Simulation summary

1. tetragonal HfCo₄Ga₃ (space group P4/mmm, No. 123): r2SCAN meta-GGA volume 12.7 Å³/atom
2. orthorhombic MnNi₆Pt₅ (space group Cmmm, No. 65): r2SCAN meta-GGA volume 13.0 Å³/atom
3. orthorhombic NiC₂N₄H₂ (space group Pnnm, No. 58): r2SCAN meta-GGA volume 10.1 Å³/atom; vs expt.: volume = 10.16 Å³/atom (293 K, diffraction)
4. orthorhombic La₃Mg₄Rh₄ (space group Immm, No. 71): r2SCAN meta-GGA volume 21.6 Å³/atom
5. monoclinic Ba₂IrZn₂ (space group C2/m, No. 12): r2SCAN meta-GGA volume 29.6 Å³/atom
6. cubic MgIrCuAl (space group F4̄3m, No. 216): r2SCAN meta-GGA volume 13.9 Å³/atom
7. orthorhombic Nd₅Ni₆In₁₁ (space group Cmmm, No. 65): r2SCAN meta-GGA volume 21.2 Å³/atom
8. TiPdAg2 (space group P4mm): r2SCAN meta-GGA volume 16.5 Å³/atom